platinum disulphide (PtS$_{2}$) (R-3m, No. 166), -3.6% equibiaxial strain in (0001), other strain components zero | rev-vdW-DF2 | calculated band gap 0.38 eV; vs observed: unstrained PtS2 (P-3m1): band gap 0.95 eV
barium titanium nitride (BaTi$_{2}$N$_{3}$) (Immm, No. 71), using the CaTi$_{2}$N$_{3}$ cell parameters | r2SCAN | calculated band gap 0.00 eV
wurtzite aluminium nitride, -0.5% [0001] uniaxial strain | LDA | calculated band gap 4.63 eV; vs observed: unstrained AlN (hexagonal, P63mc): band gap 6.0 eV
OSe$_{5}$Ti$_{6}$ (P-62m, No. 189) | r2SCAN | calculated band gap 0.00 eV
wurtzite GaSb (P63mc) | r2SCAN | calculated band gap 0.40 eV; vs observed: GaSb (P63mc): band gap 0.84 eV (nanostructure, monochromated valence EELS onset)
Nb-Ru compound NbRu$_{3}$ (P6$_{3}$/mmc, No. 194) | HSEsol+SOC | calculated band gap 0.00 eV; vs observed: NbRu3 (phase not stated): band gap 0 eV (a metal, no gap)
Mg2CdZnO4 (I-42m) | WC | calculated band gap 1.34 eV
Cs3KRb2Au3Cl3 (Cm) | SCAN+rVV10 | calculated band gap 3.28 eV